Computed values

With PBE, we obtain for Co2Pt2Zn intermetallic in Immm a density ρ of 14.09 g/cm³, an energy relative to the most stable decomposition products of 82 meV/atom, a cohesion energy of 4.64 eV atom⁻¹ and a density of states at the Fermi level of 0.91 per eV per atom.
With HSE06, we obtain for gold chloride (AuCl) in I41/amd a calculated minimum direct band gap of 2.14 eV.
Calculations on NaLuHgF6 in P-3 with PBE0 yield a formation energy per atom of -3.04 eV atom⁻¹.
Calculations on LiBOF2 in C2221 with rev-vdW-DF2 yield a density ρ of 2.66 g/cm³.
Calculations on TbPdZn intermetallic in P-62m with PBE yield a formation energy per atom of -0.74 eV atom⁻¹.
Calculations on lithium calcium osmium oxide (LiCa2OsO6) in P21/c with a test of r2SCAN's magnetic order (no splitting calculated) yield an average altermagnetic spin splitting (HSE06) of 0.000 eV.
With PBE, we obtain for strontium lanthanum gold telluride (SrLa2Au3Te3) in P-62m a density ρ of 8.32 g/cm³, a cohesion energy of 3.95 eV atom⁻¹ and a density of states at the Fermi level of 0.37 per eV per atom.
In experiments on BaMg2Sb2 (P-3m1), the volume is 31.92 Å³/atom (diffraction). Calculations on barium magnesium antimonide (BaMg2Sb2) in P-3m1 with r2SCANh yield an atomic volume of 32.5 Å^3/atom.
Calculations on Sr(ClO3)2 in Fdd2 with DD-r2SCANH with spin-orbit coupling yield a calculated energy gap of 9.55 eV.
With r2SCAN, we obtain for Li2MgGa intermetallic in Fm-3m an atomic volume of 16.4 Å^3/atom.
With r2SCAN+D4, we obtain for zirconium tantalum telluride (ZrTa2Te6) in P-31m a density ρ of 7.83 g/cm³ and a density of states at the Fermi level of 0.568 per eV per atom.
With DD-r2SCANH with spin-orbit coupling, we obtain for lithium zinc iodide (Li2ZnI4) in I-4 a calculated energy gap of 5.31 eV.